{"formula": "W3MoSe8", "sg": "Pmm2", "case": "+1.5% [010] uniaxial strain", "xc": "PBE+D3(BJ)", "calculated E_gap [eV]": 0.9}
{"formula": "In2Al3P2As3", "sg": "Imm2", "xc": "HSE06", "calculated E_gap [eV]": 2.1}
{"formula": "fluorite cadmium fluoride", "sg": "Fm-3m", "case": "-1.2% isotropic strain within the (001) plane", "xc": "HSE06@PBE", "calculated E_gap [eV]": 5.2, "lab value": "unstrained CdF2 (Fm-3m): band gap = 7.8 eV (an indirect gap, at an unstated temperature)"}
{"formula": "marcasite-type ruthenium diantimonide", "xc": "HSE06", "calculated E_gap [eV]": 0.5, "lab value": "band gap = 0.29 eV (marcasite, single crystal, electrical resistivity)"}